DFT results

iridium platinum nickel silicide IrPt2Ni5Si8 (Pm)
functional: DFT-LDA
density of states N(E) averaged over approximately EF ± 0.4 eV: 0.264 states/eV per atom

gadolinium palladium boride GdPd3B (Pm-3m)
functional: GGA-PBEsol
calculated band gap: 0.00 eV

hafnium titanium oxide Hf2TiO6 (I4/mmm)
functional: MACE-MPA-0 (machine-learned potential)
formation energy: -3.39 eV/atom

In1 Si1 (I-4m2), 2 GPa
functional: PET-OMat-S (machine-learned potential)
volume per atom: 20.9 Å³/atom

hafnium manganese silicide HfMnSi (Pnma)
functional: GGA-PBE
volume per atom: 15.1 Å³/atom

Hf2TiWO8 (Pmmm), +2.4% uniaxial strain along [100]
functional: r2SCAN+rVV10
density of states N(E) averaged over approximately EF ± 0.4 eV: 0.206 states/eV per atom
spin polarisation near the Fermi level: 94.32 %
maximum local spin moment: 1.410 Bohr magnetons

iridium nickel silicide IrNi3Si4 (Pm), +1% (100) biaxial strain
functional: GGA-PBE
volume per atom: 13.0 Å³/atom

Ge2 La1 O6 Rb1 (P4/mmm)
functional: MACE-MPA-0 (machine-learned potential)
remark: without LO-TO splitting
ω_max(Γ): 626 cm^-1

MgCdS2 (R3m), -1.5% biaxial strain in the (10-10) plane
functional: MACE-MPA-0 (machine-learned potential)
volume per atom: 24.4 Å³/atom

copper scandium oxide (R-3m), in the unit cell of CuInO2
functional: optB88-vdW
calculated minimum vertical band gap: 2.127 eV
observed: unstrained CuScO2 (3-layer polytype, R-3m): optical gap = 3.88 eV (powder, UV-vis absorption spectra)

TaNbW2 intermetallic (P2/m)
functional: GGA-PBEsol
density of states N(E) averaged over approximately EF ± 0.2 eV: 0.678 states/eV per atom
mean carrier speed at the Fermi energy: 5.952 10⁵ m/s

lithium manganese silicate (Fmm2), -0.5% (100) biaxial strain
functional: GGA-PBEsol
longest O–neighbour distance in the first coordination sphere: 1.651 Å
(100) out-of-plane strain: 0.369 %

gallium aluminum nitride GaAl2N3 (P3m1), under +1.5% shear between [11-20] and [1-100]
functional: GGA-PBEsol
calculated minimum vertical band gap: 2.897 eV
observed: GaAl2N3 (alloy, P63mc): band gap = 4.87 eV (film, optical transmittance and reflectance)

2H-tin disulfide (P-3m1), -1.2% (0001) biaxial strain
functional: PBE+D3(BJ)
volume per atom: 22.2 Å³/atom

gallium aluminum nitride Ga5AlN6 (Cm)
functional: revPBE+D3(BJ)
calculated minimum vertical band gap: 2.172 eV

Ca2 Se1 Te1 (P4mm), P4mm ordered phase, 33% dissimilar pairs
functional: MACE-MPA-0 (machine-learned potential)
energy per atom referenced to the P4/nmm atomic arrangement: 4.119 meV atom⁻¹

titanium vanadium silicide TiV4Si3 (I4/mcm)
functional: rSCAN
remark: doubtful: the average over energy may be far from the value at the Fermi level itself, and can even change the other way
density of states N(E) averaged over approximately EF ± 0.4 eV: 0.759 states/eV per atom

zinc cadmium tin oxide ZnCdSn2O4 (Amm2)
functional: HSE
calculated minimum vertical band gap: 1.582 eV

Pt4 Se7 Te1 (Cm), -2.4% (001) biaxial strain
functional: DFT-LDA
density of states N(E) averaged over approximately EF ± 0.4 eV: 0.301 states/eV per atom

Ge1 Si1 Sn2 (Pmm2), -0.5% (001) biaxial strain
functional: DFT-LDA
longest Sn–neighbour distance in the first coordination sphere: 2.733 Å
(001) out-of-plane strain: 0.459 %

AlBN2 (R3m), +2% biaxial strain in the (0001) plane
functional: r²SCAN
remark: doubtful
orientationally averaged effective hole mass (harmonic average): 0.634 m0

indium gallium antimonide In4GaSb5 (Imm2), under +3.6% shear between [010] and [100]
functional: PET-MAD-S 1.6 (machine-learned potential)
E(ε) − E(0): 1.906 meV atom⁻¹
shear stress: 0.513 GPa

lithium niobium oxide Li2Nb4O11 (C2/m)
functional: PBE+D3(BJ)
shortest Nb–neighbor distance in the first coordination shell: 1.739 Å
longest Nb–neighbour distance in the first coordination sphere: 2.115 Å

K2NiO2 (I4/mmm), -1% biaxial strain in the (001) plane
functional: GGA-PBEsol
(001) out-of-plane strain: 0.492 %